First-principles data

Task: estimate the LDA result for stannite CdCu2SiTe4 (+1.5% equibiaxial strain in (001)).
Answer: lowest optical-branch frequency at the BZ center (negative for an imaginary mode) 40.04 cm-1

Q: What does LDA give for Sr2PdCu (R3m)?
A: The DOS within ~0.2 eV of EF is 0.644 states/eV per atom and the Fermi-surface average of vF is 4.525 10⁵ m/s.

Q: What does GGA-PBEsol give for Sr4CdCuP2As2 (Pm)?
A: The enthalpy of formation is -0.80 eV atom⁻¹.

Q: What does GGA-PBEsol give for PbBa2SiSe6 (C2, no. 5) (remark: doubtful: the gap is so narrow that the bands may be inverted)?
A: The effective mass of electrons is 0.18 m₀.

Task: estimate the TASK result for GaB2NP2 (P3m1, no. 156).
Answer: calculated band gap 1.54 eV

Task: estimate the GGA-PBEsol result for NiSi2 (Fm-3m, no. 225) (+1.2% equibiaxial strain in (111)).
Answer: DOS within ~0.2 eV of EF 0.303 states/eV per atom, Fermi-surface average of vF 6.528 10⁵ m/s, intraband plasma frequency ωp (isotropic average) 5.599 eV, in-plane Drude plasma frequency 5.696 eV, c-axis unscreened plasma energy 5.402 eV and mean ρ0 × λ over crystal directions 12.63 10⁻¹⁶ Ω m²
Measurements on unstrained NiSi2 (Fm-3m) find a plasma energy of 4.6 eV.

Task: estimate the GGA-PBEsol result for RuNiIr (I4mm).
Answer: second-order elastic constant C13 228.9 GPa, second-order elastic constant C33 395.8 GPa, second-order elastic constant C44 199.6 GPa, intraband plasma frequency ωp (isotropic average) 6.845 eV, in-plane Drude plasma frequency 7.284 eV and c-axis unscreened plasma energy 5.870 eV

Task: estimate the GGA-PBEsol result for Al4GaAs4Sb (I-4m2, no. 119).
Answer: volume 24.0 Å³ per atom

Q: What does SCAN+rVV10 give for cubic perovskite FeBaO3?
A: The DOS within ~0.4 eV of EF is 0.175 states/eV per atom, the spin polarisation near the Fermi level is 22.33 % and the highest spin moment of any atom is 3.443 Bohr magnetons.

Q: What does r²SCAN give for Ni4Fe (Immm, no. 71) (+1.5% equibiaxial strain in (100))?
A: The unit cell dimension a is 2.454 Å, the lattice constant b is 3.553 Å, the c lattice constant is 12.62 Å, the crystallographic density Dx is 8.772 g/cm3, the average nearest-neighbour interatomic distance is 2.454 Å and the shortest Ni–X distance (X in the first shell) is 2.454 Å.
In the lab, unstrained Fe0.2Ni0.8 (alloy, fcc, Fm-3m) shows a density of 8.65 g/cm³ (298 K).

Task: estimate the r²SCAN result for Sn2NaCsO3 (C2, no. 5).
Answer: lowest optical-branch frequency at the BZ center (negative for an imaginary mode) 39.66 cm-1, average high-frequency dielectric constant 3.870 and zero-frequency electronic refractive index (directional average) 1.967

Task: estimate the LAK result for FeGe2 (I4/mcm, no. 140) (pressure: 9 GPa).
Answer: DOS within ~0.2 eV of EF 0.343 states/eV per atom, spin polarisation near the Fermi level -12.85 % and highest spin moment of any atom 1.865 Bohr magnetons
Experiment gives FeGe2 (I4/mcm) at ambient pressure an ordered moment of 1 μB (for Fe, 4.2 K, approximate).

Task: estimate the HSEsol result for TiBa6O8 (Fm-3m, no. 225).
Answer: calculated minimum direct band gap 3.317 eV

Task: estimate the PBEsol+SOC result for Ga3Ti2Hf (P-3m1, no. 164).
Answer: DOS within ~0.2 eV of EF 0.944 states/eV per atom

Q: What does GGA-PBEsol give for InRh (P6_3/mmc, no. 194) (same cell size and shape as PdIn)?
A: The DOS within ~0.2 eV of EF is 0.998 states/eV per atom, the intraband plasma frequency ωp (isotropic average) is 3.408 eV, the in-plane Drude plasma frequency is 3.549 eV, the c-axis unscreened plasma energy is 3.107 eV, the mean ρ0 × λ over crystal directions is 17.46 10⁻¹⁶ Ω m² and the ρλ perpendicular to the c-axis is 17.80 10⁻¹⁶ Ω m².

Q: What does r²SCAN give for SnNi2Sb (P-6m2, no. 187) (+2.4% equibiaxial strain in (0001))?
A: The volume is 17.5 Å³ per atom.

Q: What does MACE-MPA-0 (machine-learned potential) give for Al6PdCa (P4/mmm, no. 123) (remark: without LO-TO splitting)?
A: The highest phonon wavenumber at q = 0 (without LO–TO splitting) is 364 cm-1.

Q: What does r²SCAN give for Co4AlTi (F-43m, no. 216) (remark: doubtful)?
A: The volume is 12.2 Å³ per atom.

Task: estimate the LDA result for Na3TeF (Pm-3m, no. 221) (-1.6% equibiaxial strain in (001)) (remark: without LO-TO splitting).
Answer: highest phonon wavenumber at q = 0 (without LO–TO splitting) 294 cm-1

Task: estimate the r²SCAN result for AlMo (P4/mmm, no. 123) (remark: without LO-TO splitting).
Answer: highest phonon wavenumber at q = 0 (without LO–TO splitting) 344 cm-1

Task: estimate the r2SCAN+rVV10 result for AlSiS (R-3m, no. 166).
Answer: volume 21.4 Å³ per atom

Q: What does GGA-PBEsol give for HfK2Cl2I4 (C2/m, no. 12)?
A: The volume is 35.8 Å³ per atom.

Task: estimate the PET-OMAD-S (machine-learned potential) result for SnZnCu2Se4 (I-42m, no. 121) (-1.6% uniaxial deformation along [110]) (remark: without LO-TO splitting).
Answer: highest phonon wavenumber at q = 0 (without LO–TO splitting) 224 cm-1
Measurements on unstrained SnZnCu2Se4 (I-4) find a highest zone-centre phonon of 236 cm⁻¹ (powder, Raman).

Task: estimate the r²SCAN result for YIn2Ga2N5 (Imm2) (on the lattice of ScIn2Ga2N5).
Answer: average nearest-neighbour interatomic distance 2.031 Å and ⟨dNN⟩ (Y site, 4-fold coordination) 2.189 Å